Computed values

crystal	space group	system	functional	remark	result	experiment
AgCuAl₂S₂Te₂	#5	-	PBEsol	doubtful	hole mass (harmonic mean over directions) 0.640 m_e	-
Sr₃Lu₂O₅Te	#123	-	r2SCAN	doubtful	hole mass (harmonic mean over directions) 0.712 m_e	-
CdHg₂Se₂Te	#44	with the lattice vectors of MgHg₂Se₂Te	r2SCAN	-	calculated band gap 0.0 eV	-
Lu₂Zr₂O₇	#227	with the lattice vectors of La₂Zr₂O₇	HSE06	-	mean distance to the nearest neighbour 2.181 Å; mean distance from the Lu site to its 8 nearest neighbours 2.530 Å	-
La2Rh3Ge	R-3m	-	MACE-MPA-0 (machine-learned potential)	-	formation energy -0.9 eV per atom	-
RbCs₄AuP₂	#166	-	PET-MAD-S 1.6+D3(BJ) (machine-learned potential)	without LO-TO splitting	highest zone-center phonon 296 cm⁻¹	-
PdNiF₆	#148	[0001]–[112̄0] shear strain: +0.75%	MACE-MPA-0 (machine-learned potential)	-	energy relative to the unstrained cell 0.112 meV/atom; shear stress 0.368 GPa	-
In₂GaP₂Sb	#1	-	PET-OMAD-S (machine-learned potential)	-	highest zone-centre vibration of the computed cell 340.7 cm⁻¹	-
lanthanum phosphate (LaPO₄)	#88	-	rev-vdW-DF2	-	formation energy -3.2 eV per atom	LaPO4 (P21/c): formation enthalpy -1994 kJ/mol, or -3.445 eV/atom (powder, 298 K, oxide melt solution calorimetry)
K₃RbAg₂Sb₂	#6	-	PBEsol	without LO-TO splitting	highest zone-center phonon 196 cm⁻¹	-
Cr₃WSb₈	#89	(110) in-plane biaxial strain of -3.6%	r2SCAN+SOC	-	density of states within about 0.4 eV of the Fermi level 0.508 states/eV per atom; largest spin moment on one atom 3.649 μB; largest orbital moment on one atom, in size 0.042 μB	-
CaZrPbO5	P-1	+2.4% uniaxial strain along [100], other dimensions held	PBEsol	-	static dielectric constant 44	-